Simulation summary

compound & symmetry & case & method & remark & calculated band-gap energy (Eg) in the PV cell [eV] & measured \\
\hline
ordered Hg₀.₅Zn₀.₅S & Pna2₁, orthorhombic & light: 638, lifetime: 1, gap: HSE06, bands: semilocal, shift: 0.08 & HSE06, with r2SCAN's spin-orbit correction and a shift set by hand & with an input set by hand & 1.83 & - \\
MgZnSe2 & Pna21 & light: 405, lifetime: 1, gap: HSE06, bands: semilocal, shift: -0.14 & HSE06, with r2SCAN's spin-orbit correction and a shift set by hand & with an input set by hand & 2.78 & - \\
Li2InAlTe4 & I-4 & light: 450, lifetime: 1, gap: G0W0, bands: semilocal & G0W0 from r2SCAN, with r2SCAN's spin-orbit correction & - & 2.91 & - \\
Mg2TeSe & P-4m2 & light: 405, lifetime: 1, gap: HSE06, bands: semilocal & HSE06, with r2SCAN's spin-orbit correction & - & 2.61 & - \\
ordered Cd₀.₅Zn₀.₅Te & I-42d, tetragonal & light: sun, lifetime: 1, gap: HSE06, bands: semilocal & HSE06, with r2SCAN's spin-orbit correction & - & 1.62 & - \\
Ga₂AlAs₃ & Imm2, orthorhombic & light: lamp, lifetime: 1, gap: HSE06, bands: semilocal & HSE06, with r2SCAN's spin-orbit correction & - & 1.72 & - \\
Ga₃As₂P & Imm2, orthorhombic & light: lamp, lifetime: 1, gap: HSE06, bands: semilocal, shift: 0.1 & HSE06, with r2SCAN's spin-orbit correction and a shift set by hand & with an input set by hand & 1.74 & - \\
AgZn₂InSe₄ & Pc, monoclinic & - & HSE06, with r2SCAN's spin-orbit correction & - & 1.47 & - \\
Bi₂Mg₁₀Te₇ & Imm2, orthorhombic & light: 520, lifetime: 1, gap: G0W0, bands: semilocal & G0W0 from r2SCAN, with r2SCAN's spin-orbit correction & - & 2.43 & - \\
ordered Cd₀.₄Zn₀.₆Se & I-4m2, tetragonal & light: lamp, lifetime: 1, gap: HSE06, bands: semilocal & HSE06, with r2SCAN's spin-orbit correction & - & 1.76 & - \\
CdAl₂SnAs₄ & I-4, tetragonal & - & HSE06, with r2SCAN's spin-orbit correction & - & 1.12 & - \\
ordered Ga₀.₈Al₀.₂As & I-4m2, tetragonal & light: sun, lifetime: 1, gap: HSE06, bands: semilocal & HSE06, with r2SCAN's spin-orbit correction & - & 1.49 & Ga0.8Al0.2As (alloy, F-43m): band gap 1.7 eV (film, host layers of quantum well solar cell) \\
BaTaO2N & Pmc21 & light: lamp, lifetime: 1, gap: HSE06, bands: semilocal, shift: -0.6 & HSE06, with r2SCAN's spin-orbit correction and a shift set by hand & with an input set by hand & 1.65 & BaTaO2N (perovskite, Pm-3m): optical gap 1.9 eV (powder, from absorption onset wavelength, diffuse reflectance) \\
AgMgCdInTe₄ & I-4, tetragonal & light: sun, lifetime: 1, gap: HSE06, bands: semilocal & HSE06, with r2SCAN's spin-orbit correction & - & 1.34 & - \\
In₃Te₄I & C2, monoclinic & light: sun, lifetime: 1, gap: G0W0, bands: semilocal & G0W0 from r2SCAN, with r2SCAN's spin-orbit correction & - & 1.63 & - \\
Cu₂MgGeSe₄ & I-4, tetragonal & light: sun, lifetime: 1, gap: HSE06, bands: semilocal & HSE06, with r2SCAN's spin-orbit correction & - & 1.27 & - \\
Ca2PbTe3 & P4/nmm & - & HSE06, with r2SCAN's spin-orbit correction & - & 0.91 & - \\
Ba₃CdZnSc₂As₂O₅ & I-4m2, tetragonal & light: sun, lifetime: 1, gap: HSE06, bands: semilocal & HSE06, with r2SCAN's spin-orbit correction & - & 1.46 & - \\
Cd₂BeTe₃ & Cmc2₁, orthorhombic & light: lamp, lifetime: 1, gap: HSE06, bands: semilocal & HSE06, with r2SCAN's spin-orbit correction & - & 2.00 & - \\
ordered Mg₀.₅Zn₀.₅Sn₀.₅Si₀.₅As₂ & I-4, tetragonal & light: sun, lifetime: 1, gap: HSE06, bands: semilocal & HSE06, with r2SCAN's spin-orbit correction & - & 1.53 & - \\
CdIn₂P₂Te & Imm2, orthorhombic & light: sun, lifetime: 1, gap: HSE06, bands: semilocal & HSE06, with r2SCAN's spin-orbit correction & - & 1.10 & - \\
MgZnGe2As4 & I-4 & light: sun, lifetime: 1, gap: HSE06, bands: semilocal & HSE06, with r2SCAN's spin-orbit correction & - & 1.15 & - \\
ordered Hg₀.₂Zn₀.₈Se & P2₁, monoclinic & light: lamp, lifetime: 1, gap: HSE06, bands: semilocal, electron mobility: 410, hole mobility: 23, shift: 0.12 & HSE06, with r2SCAN's spin-orbit correction and a shift set by hand & with an input set by hand & 1.88 & - \\
ordered GaAs₀.₆P₀.₄ & C2, monoclinic & - & HSE06, with r2SCAN's spin-orbit correction & - & 1.77 & GaAs0.6P0.4 (alloy, F-43m): band gap 1.91 eV (300 K) \\